BMnO3 (space group R-3c, No. 167), with the lattice vectors of YbBO3 / PBEsol / magnetic moment 0.80 μB/atom
GaPu (space group I4/mmm, No. 139) / LDA (remark: doubtful: it relaxed to a cell whose proportions differ from the given one's by over 8%) / magnetic moment 2.49 μB/atom
AsCaPd (space group P-6m2, No. 187) / PBEsol / density of states within about 0.2 eV of the Fermi level 0.439 states/eV per atom / mean Fermi velocity 6.329 10⁵ m/s / shear modulus (Hill average) 29.96 GPa / Young's modulus (Hill average) 78.89 GPa / elastic constant C11 164.1 GPa / elastic constant C12 96.21 GPa
BaO3Sb (space group C2/m, No. 12) / rSCAN (remark: doubtful: it includes the strain energy of another functional's geometry) / formation energy -2.28 eV/atom
Cl6CsIrZn (space group P312, No. 149) / SevenNet-l3i5+D3(BJ) (machine-learned potential) / bulk modulus 24 GPa
Ca2H2O3 (space group P-3m1, No. 164), under uniaxial strain of -0.8% in the [11-20] direction / r²SCAN+rVV10 / calculated smallest direct gap 4.554 eV
ClCs2I3Sr (space group Immm, No. 71) / r2SCAN / bulk modulus 13 GPa
CuS4W (space group P2/c, No. 13), at 2 GPa / r²SCAN+SOC / calculated band gap 0.00 eV
InLaSr2Te4 (space group P2/m, No. 10) / PBEsol (remark: without LO-TO splitting) / highest zone-center phonon 145 cm-1
Ga2IrNi2PtTi2 (space group P-4m2, No. 115) / PET-OMat-S (machine-learned potential) / lowest optical phonon at the zone centre (negative if imaginary) -64.70 cm⁻¹
Tl-2212 (Ba2CaCu2O8Tl2), at 12 GPa / PBEsol / volume 13.1 Å³/atom [experiment: Ba2CaCu2O8Tl2 (I4/mmm) at ambient pressure: volume = 14.52 Å³/atom (diffraction)]
FeMnTa4V2 (space group P4/mmm, No. 123) / SevenNet-0 (machine-learned potential) / volume 14.9 Å³/atom
AsCu3Se4 (space group P-43m, No. 215) / r2SCAN / volume 21.5 Å³/atom
V6TeSe (space group P3), at 6 GPa / SCAN / calculated band gap 0.00 eV
B3N4Sc (space group Amm2, No. 38), ordered Imm2 structure / r2SCAN / median energy of the optical transitions 6.385 eV
PbSe4Zn2 (space group I-4, No. 82) / HSE06 / calculated smallest direct gap 0.857 eV
ZnGeO3 (space group R-3c) / PBEsol / electron effective mass 0.21 m_e
Co2AlSn2 (space group P-3m1) / r²SCAN+rVV10 / density of states within about 0.2 eV of the Fermi level 0.328 states/eV per atom
In4La3Zn2 (space group C2/m, No. 12) / SevenNet-0 (machine-learned potential) / volume 27.2 Å³/atom
B2Ce2PtRh5 (space group I4/mmm, No. 139) / PBEsol (remark: doubtful) / density of states within about 0.2 eV of the Fermi level 1.655 states/eV per atom
PuRh3 (space group Pm-3m) / r²SCAN+SOC / volume 15.7 Å³/atom [experiment: volume = 16.51 Å³/atom (diffraction)]
Al2Ga3P4Sb (space group Imm2, No. 44) / SCAN / electron effective mass 0.20 m_e
cubic tricopper nitride / r2SCAN / lattice constant a 3.787 Å / density 6.258 g/cm³ / mean distance to the nearest neighbour 1.893 Å / shortest distance from N to its first shell of neighbours 1.893 Å / longest distance from N to its first shell of neighbours 1.893 Å [experiment: a = 3.814 Å (anti-ReO3 type, 130 K), density = 5.84 g/cm³ (D0_9)]
CrHgO2 (space group R-3m, No. 166) / PBEsol / density of states within about 0.2 eV of the Fermi level 0.526 states/eV per atom / mean Fermi velocity 2.786 10⁵ m/s / spin polarisation near the Fermi level 85.56 % / largest spin moment on one atom 2.334 μB
Ir2PdPt (space group P4/mmm, No. 123) / HSE06 / calculated band gap 0.00 eV
CH6BF4N3 (space group R3m, No. 160), at 2 GPa / LDA / hole mass (harmonic mean over directions) 3.145 m_e
AlB2N3 (space group C2/m), at 0.5 GPa / r²SCAN+rVV10 (remark: doubtful) / hole mass (harmonic mean over directions) 1.025 m_e
GeMgO6Sc2 (space group R3, No. 146) / PBEsol (remark: doubtful) / hole mass (harmonic mean over directions) 2.359 m_e
Ag2HgSe2SiTe2 (space group Pm, No. 6), under uniaxial strain of -2.4% in the [001] direction / r2SCAN / lattice constant a 7.410 Å / lattice constant b 8.746 Å / lattice constant c 7.362 Å / density 6.284 g/cm³ / mean distance to the nearest neighbour 2.493 Å / shortest distance from Si to its first shell of neighbours 2.282 Å
Cu5Li4 (space group I4/mmm, No. 139) / r2SCAN / density of states within about 0.2 eV of the Fermi level 0.271 states/eV per atom
SbGa4NAs4 (space group R3m) / PET-MAD-S 1.6 (machine-learned potential) (remark: without LO-TO splitting) / highest zone-center phonon 488 cm-1
AgMo6Se8 (space group R-3, No. 148) / LAK / calculated band gap 0.00 eV [experiment: band gap = 0 eV (Chevrel phase, a metal, no gap)]